formula  symmetry  case  functional  remark  result  measured
Al3PAs2  No. 44  -  GFN1-xTB (tight binding)  -  lowest optical phonon at the zone centre (negative if imaginary) 67.94 cm⁻¹  -
CoAl  C2/m  no spin  LDA (VWN)  -  density of states within about 0.2 eV of the Fermi level 0.820 states/eV per atom  -
HfTiN2  No. 12  -  PW91  -  density of states within about 0.2 eV of the Fermi level 0.403 states/eV per atom  -
Ni8In3Bi  No. 187  -  SevenNet-0 (machine-learned potential)  -  volume 14.5 Å³ per atom  -
Mo2S3Se  P3m1  -  PBE+D3(BJ)  -  volume 17.8 Å³ per atom  -
VMoCl6  No. 162  +2% biaxial strain in the (10-10) plane  optB88-vdW  -  density of states within about 0.2 eV of the Fermi level 0.605 states/eV per atom; spin polarisation near the Fermi level 75.66 %; largest spin moment on one atom 1.701 μB  -
BaSr3  Fm-3m  -  DFT (r2SCAN)  -  elastic constant C44 11.36 GPa; Poisson's ratio (Hill average) 0.269  -
niobium dioxide (NbO2)  No. 61  -2% biaxial strain in the (001) plane  MACE-MPA-0 (machine-learned potential)  -  volume 11.1 Å³ per atom  unstrained NbO2 (I41/a): volume 11.72 Å³/atom (diffraction)
zinc-blende chromium(II) selenide  -  -  DFT-PBEsol  -  volume 23.4 Å³ per atom  CrSe (P63/mmc): volume 17.69 Å³/atom (diffraction)
ZrWTe8  No. 89  +1.2% biaxial strain in the (001) plane  DFT-PBEsol  -  strain normal to the (001) plane -0.412 %  -
TiVMoSi6  No. 3  -  PET-MAD-S 1.6 (machine-learned potential)  -  bulk modulus 170 GPa  -
CaHfRu4Ge4  No. 12  +3.6% shear strain between [001] and [010]  DFT-PBEsol  -  density of states within about 0.2 eV of the Fermi level 0.545 states/eV per atom  -
BaSrMnWO6  No. 216  at 4 GPa  PBEsol+U  -  largest spin moment on one atom 4.279 μB  -
CdPbO2  No. 99  at 3 GPa  rev-vdW-DF2  -  volume 16.3 Å³ per atom  -
TaW4Nb3  Cmmm  -  AM05  -  volume 16.4 Å³ per atom  -
Ni2AsBr  No. 187  -  DFT (r2SCAN)  -  volume 16.4 Å³ per atom  -
ZnNiTi2O6  No. 146  -  rigid-ion Morse (force field)  -  lowest optical phonon at the zone centre (negative if imaginary) 149.8 cm⁻¹  -
TiSi2O6  No. 5  -  DFT-PBEsol  -  shortest distance from Ti to its first shell of neighbours 1.805 Å; longest distance from Ti to its first shell of neighbours 1.809 Å  -
Mg3Zn4O7  No. 160  R3m order with 29% unlike pairs  SevenNet-l3i5 (machine-learned potential)  -  lowest optical phonon at the zone centre (negative if imaginary) 46.77 cm⁻¹  -
Ti4CrN3  No. 194  -  DFT-PBEsol  -  density of states within about 0.4 eV of the Fermi level 0.592 states/eV per atom; spin polarisation near the Fermi level -2.58 %; largest spin moment on one atom 2.081 μB  -
TiCrCo4  F-43m  -  DFT-PBEsol  -  density of states within about 0.2 eV of the Fermi level 1.534 states/eV per atom; spin polarisation near the Fermi level -9.33 %; largest spin moment on one atom 2.640 μB  -
MgCd3O4  No. 8  -  DFT-PBE  -  mean distance from the Cd site to its 4 nearest neighbours 2.223 Å  -
cubic double perovskite Sr2CaWO6  -  -  DFT-PBEsol  -  volume 14.0 Å³ per atom  Sr2CaWO6 (P21/c): volume 13.84 Å³/atom (293 K, diffraction)
WMoRu5Ir  No. 38  +2.4% shear strain between [100] and [001]  PET-OMat-S (machine-learned potential)  -  energy relative to the unstrained cell 3.492 meV/atom; shear stress 3.276 GPa  -
Pb2AlSbO6  No. 123  -  MACE-MPA-0 (machine-learned potential)  -  volume 12.7 Å³ per atom  -
Ti4Si3Ge  P2/m  +2% biaxial strain in the (100) plane, other dimensions held  PBEsol+SOC  -  density of states within about 0.2 eV of the Fermi level 0.551 states/eV per atom  -
cubic strontium zirconate  No. 221  -  DFT-PBE  -  theoretical band gap 3.24 eV  -
In3P2As  No. 156  -1.5% biaxial strain in the (0001) plane  DFT-PBEsol  -  theoretical band gap 0.31 eV  -
Bi8Te9  No. 166  -  rVV10  -  energy of formation -0.20 eV per atom  formation enthalpy -286.9 kJ/mol (powder, 298 K, EMF of concentration cells)
CrNbVN3  P-62c  -  LAK  doubtful  net moment 0.22 μB per atom  -
NaLiB2F8  No. 38  -1% biaxial strain in the (010) plane  HSE06@PBE  -  theoretical band gap 10.57 eV  -
Ni3Cu3Sn2  No. 38  -  DFT-PBEsol  -  longest distance from Sn to its first shell of neighbours 2.708 Å  -